Calculated properties

Within HSE06@PBE, MgPbO3 (No. 161) (at 5 GPa) is found to have a calculated E_gap of 2.18 eV. WSiC2 (No. 186) (-3% biaxial strain in the (11-20) plane) was studied in PBE, where its electronic density of states near the Fermi level (within about 0.2 eV) equals 0.440 states/eV per atom. Within PBE, ScBAlN3 (No. 156) is found to have a volume of 10.4 Å^3/atom. Within PBE+D3(BJ), TiSnS3Te (No. 156) (-0.5% biaxial strain in the (0001) plane) (remark: doubtful) is found to have an electronic density of states near the Fermi level (within about 0.2 eV) of 0.205 states/eV per atom. Within PET-MAD-S 1.6 (machine-learned potential), a nanosheet of ordered Sn0.5Ge0.5O2 (-1.6% uniaxial strain along a shortest lattice vector) is found to have a strain energy of 3.082 meV per atom and a σ2D (uniaxial, tensile positive) of -2.363 N/m. Within PBE, MgGeSi (No. 160) is found to have a volume of 20.4 Å^3/atom. Co3In2Te2 (R-3m) was studied in PBEsol, where its calculated E_gap equals 0.00 eV. Within PET-OMAD-S (machine-learned potential), Hf3CN2 (No. 11) (+1% biaxial strain in the (001) plane) is found to have a strain energy of 3.421 meV per atom and a mean in-plane normal stress in the tension-positive convention of 4.585 GPa. A15 V3Co (-0.8% biaxial strain in the (001) plane) was studied in PBEsol, where its mass density equals 7.297 g/cm³, its mean NN distance equals 2.357 Å, its shortest V–X distance (X in the first shell) equals 2.281 Å, its longest V bond length in the first coordination shell equals 2.820 Å and its relative change in the (001) interplanar spacing equals 0.456 %. Experiment gives Pt3Mn (Cu3Au type, Pm-3m) an ordered moment of 3.64 μB (for Mn, ordered state). L12 Pt3Mn (spins alternating (110) planes) was studied in PBE, where its electronic density of states near the Fermi level (within about 0.4 eV) equals 0.867 states/eV per atom, its largest on-site spin moment equals 3.668 Bohr magnetons and its E − EFM (FM-initialized reference) equals 34.66 meV per Mn atom. HfGeSi2O8 (No. 44) (+2% biaxial strain in the (001) plane, other dimensions held) was studied in AM05, where its hole effective mass (harmonic mean over directions) equals 1.681 m_e. ScBN2 (No. 123) was studied in PBE, where its volume equals 9.4 Å^3/atom. Within r2SCAN, a nanosheet of tungsten disulfide (WS2) is found to have an in-plane ⟨Y2D⟩ of 148.3 N/m. ordered PbS0.25Se0.75 (No. 123) was studied in r2SCAN, where its wavenumber of the lowest-lying optical phonon at the Brillouin zone centre (negative if imaginary) equals -44.38 cm⁻¹. Within PBE, MgZnO2 (P3m1) is found to have a ΔE (vs. C2/m phase) of -38.93 meV per atom. As measured, LaCuOSe (P4/nmm) has a hole mass of 1.6 m_e (film, 1.7e+21 carriers per cm³, Mg-doped, degenerate, Drude analysis with Hall data, free-carrier absorption). Within PBEsol, lanthanum copper oxyselenide (LaCuOSe) (No. 129) (on the lattice of LaCuOS) is found to have a hole effective mass (harmonic mean over directions) of 0.487 m_e. Within PBEsol, Y5GaN6 (No. 187) is found to have a CBM effective mass of 0.34 m_e. Within PET-OMat-S (machine-learned potential), L10 MnGa (P4/mmm) (remark: without LO-TO splitting) is found to have a highest-frequency Γ mode without LO–TO splitting of 254 cm⁻¹. AlBNAs (No. 187) (+0.5% biaxial strain in the (0001) plane) was studied in LDA, where its calculated direct gap Eg,dir equals 0.825 eV. Within MACE-MPA-0+D3(BJ) (machine-learned potential), ordered W0.75Mo0.25S1.75Se0.25 (No. 156) (+1% biaxial strain in the (0001) plane) is found to have a strain energy of 3.328 meV per atom and a mean in-plane normal stress in the tension-positive convention of 2.888 GPa. Sr2TiRuO6 (I4/m) (-1.5% uniaxial strain along [001]) was studied in PBE, where its magnetization M equals 0.20 μB per atom. Ba3HfTi2O9 (Cm) was studied in PBE, where its calculated direct gap Eg,dir equals 2.398 eV. Within PBE, SiGe (P63/mmc) is found to have a longitudinal sound velocity vl (polycrystalline) of 4.849 km s⁻¹, a polycrystalline shear wave velocity of 2.419 km s⁻¹ and an elastic-constant Debye temperature TD of 306.4 K. As measured, ZnTe (F-43m) has a highest zone-centre phonon of 176.8 cm⁻¹ (inelastic neutron scattering at room temperature). ZnTe (F-43m) was studied in PBE (remark: without LO-TO splitting), where its highest-frequency Γ mode without LO–TO splitting equals 167 cm⁻¹.